At the DFT-LDA level, beta-stannous telluride shows an incompressibility of 52 GPa. Measurements on SnTe (Fm-3m) find a bulk modulus of 43.5 GPa (cubic, 300 K). According to vdW-DF-cx, tetragonal zircon bismuth vanadium tetraoxide (space group I4_1/amd) ((001) in-plane biaxial strain of +2.25%) (remark: without LO-TO splitting) has a highest-frequency Γ mode without LO–TO splitting of 838 cm⁻¹. When unstrained BiVO4 (I41/amd) is measured, the highest zone-centre phonon is 858 cm⁻¹ (Raman). At the DFT-LDA level, HfIr2Zn (space group P4/mmm) (remark: without LO-TO splitting) shows a highest-frequency Γ mode without LO–TO splitting of 225 cm⁻¹. According to HSE, Zn2SSe (space group P3m1) ((0001) in-plane biaxial strain of +1%) has a computed band gap Eg of 2.67 eV. At the GGA-PBEsol level, Zr4CuGaC2 (space group P-6m2) shows a D(E) averaged from about 0.2 eV below to about 0.2 eV above EF of 0.574 states/eV per atom. At the DFT-LDA level, MoNi2Ru (space group P4/mmm) shows a formation energy of 0.08 eV per atom. According to GGA-PBEsol, CaPbHf2O6 (space group Imm2) has a hole conductivity effective mass (directional harmonic mean) of 1.676 m_0. At the SevenNet-0 (machine-learned potential) level, CaAl2SnO6 (space group R3) shows a formation energy of -2.59 eV per atom. At the GGA-PBEsol level, Mg2ZnO3 (space group P-3m1) shows a volume per atom of 9.5 Å³/atom. According to DFT-LDA, monoclinic AgCNS (sheared by +1.5% between the [010] and [100] axes) has an energy difference ΔE with respect to the unstrained lattice of 0.276 meV atom⁻¹ and a shear stress σs of 0.394 GPa. According to PET-OMat-S (machine-learned potential), Ba2Ga3Si3In2 (space group C2) has an incompressibility of 45 GPa. At the HSE level, CaLa2Hg3 (space group P4/mmm) shows a computed band gap Eg of 0.00 eV. According to vdW-DF, Sc6Ir3RuTl2 (space group I4mm) (remark: doubtful: it includes the strain energy of another functional's geometry) has a mixing energy relative to Sc3Ru2Tl and Sc3Ir2Tl in the P4/mmm structure of -11.28 meV atom⁻¹. According to HSE, LaZnGaAl2 (space group Imm2) has a D(E) averaged from about 0.2 eV below to about 0.2 eV above EF of 0.203 states/eV per atom. At the GGA-PBEsol level, Cs4ZnP2 (space group R-3m) ((0001) in-plane biaxial strain of -0.8%) shows a min. optical phonon freq. at Γ (imag. as negative) of 33.98 cm⁻¹, a direction-averaged optical dielectric constant of 5.341 and a mean long-wavelength refractive index of 2.311. According to GGA-PBEsol, ScY2Ga2N5 (space group R3m) has an incompressibility of 136 GPa. At the HSE level, MgRh5 (space group R32) (under 12 GPa pressure) shows a D(E) averaged from about 0.2 eV below to about 0.2 eV above EF of 0.872 states/eV per atom. At the MACE-MPA-0 (machine-learned potential) level, Sc3PtIn2 (space group P4/mmm) (remark: without LO-TO splitting) shows a highest-frequency Γ mode without LO–TO splitting of 211 cm⁻¹. According to r²SCAN, YZr2Ni2 (space group I4/mmm) (using the YTa2Ni2 cell parameters) has a D(E) averaged from about 0.2 eV below to about 0.2 eV above EF of 1.141 states/eV per atom. According to r²SCAN+D3(BJ), Hf3TiO8 (space group C2/m) (-2.4% biaxial strain in the (001) plane) (remark: without LO-TO splitting) has a highest-frequency Γ mode without LO–TO splitting of 826 cm⁻¹. According to GGA-PBEsol, Pd9AlIn2 (space group Immm) has a min. optical phonon freq. at Γ (imag. as negative) of 65.29 cm⁻¹. At the HSE12s level, MoVS2Se2 (space group P3m1) (at 3 GPa) shows a highest spin magnetic moment among all atomic sites of 1.181 μB. According to GGA-PBEsol, Eu3Mg2Cu2P4 (space group P-3m1) has a density ρ of 5.796 g/cm3, a mean NN distance of 2.588 Å, a lattice constant a of 4.095 Å, a unit-cell parameter c of 14.90 Å and a mean distance between the Eu site and its first-shell neighbors of 3.048 Å. At the HISS+SOC level, MoTeSe (space group Cm) shows a computed band gap Eg of 1.32 eV. At the SCAN+rVV10 level, HfSe5 (space group Cmcm) shows a formation energy of -0.73 eV per atom. At the GGA-PBEsol level, gamma-trisilicon tetranitride (sheared by +5.4% between the [001] and [110] axes) shows a computed band gap Eg of 2.57 eV. In the lab, unstrained Si3N4 (cubic spinel, Fd-3m) shows a band gap of 4.8 eV (powder, soft X-ray absorption and emission spectroscopy). According to GGA-PBEsol, ZnMoN2 (space group P6_3/mmc) has a volume per atom of 9.6 Å³/atom. At the GW (G0W0 from r²SCAN) level, Sc2InAlN4 (space group P2/m) (uniaxially strained by +1.2% along [100]) shows a computed smallest valence-to-conduction band gap at the same k-point of 2.794 eV. According to GGA-PBEsol, TaVMoRu (space group F-43m) has a D(E) averaged from about 0.2 eV below to about 0.2 eV above EF of 0.513 states/eV per atom, a polycrystalline shear modulus in the Voigt-Reuss-Hill approximation of 118.8 GPa, a Hill-averaged Young's modulus of 309.4 GPa, an elastic modulus C11 of 483.2 GPa, an elastic modulus C12 of 149.3 GPa and an elastic modulus C44 of 94.33 GPa. At the GGA-PBEsol level, Al6As5Sb (space group C222) shows a vL (polycrystal) of 5.562 km/s, a S-wave velocity of the polycrystalline material of 3.120 km/s and a Debye temperature ΘD from the average sound velocity of 358.8 K. According to r²SCAN, K4SiGeP4 (space group I222) has a hole conductivity effective mass (directional harmonic mean) of 1.057 m_0. According to r²SCAN+rVV10, baria (space group P6_3mc) (using the PbO cell parameters) (remark: without LO-TO splitting) has a highest-frequency Γ mode without LO–TO splitting of 410 cm⁻¹. Experiment gives unstrained BaO (Fm-3m) a highest zone-centre phonon of 146 cm⁻¹ (infrared TO mode).